DFT results

Li2TeCl6 in P-31m
functional: HSE06
calculated band gap: 3.42 eV

Ge11Si13As2S52 in P1
functional: r²SCANh
calculated band gap: 1.11 eV

LiAl2PN4 in Pmn21
functional: r2SCAN
calculated band gap: 5.08 eV

ScNi3Cu2 in R3m
functional: r2SCAN
calculated band gap: 0.00 eV

CuInSi2As4 in I-4
functional: HSE06
calculated band gap: 1.36 eV

CuIn5Al4F30 in P-1
functional: r²SCAN+rVV10
calculated band gap: 2.22 eV

ordered Sn0.7Ge0.3O2 in Cmmm
functional: r2SCAN
calculated band gap: 1.74 eV

Ag3(SO4)4 in P-1
functional: HSE06
calculated band gap: 1.63 eV

Ti(CO3)2 in P-3
functional: r2SCAN
calculated band gap: 2.60 eV

HfInB in C2/m, without spin polarization
functional: r2SCAN
calculated band gap: 0.00 eV

Sr23AgW7ReO48 in P-1
functional: r²SCANh
calculated band gap: 2.54 eV

Ca3Cd2As2Se2 in Pnnm
functional: HSE06
calculated band gap: 1.48 eV

Y24UMo3O48 in R-3
functional: HSE06
calculated band gap: 3.69 eV

Ag13Sb12O37 in R3
functional: HSE06
calculated band gap: 0.00 eV

Ti4Ni3Pd9 in P63/mmc
functional: r2SCAN
calculated band gap: 0.00 eV

BaCuSF in P4/nmm
functional: r2SCAN
calculated band gap: 1.86 eV
experiment: band gap = 3.2 eV (optical measurement)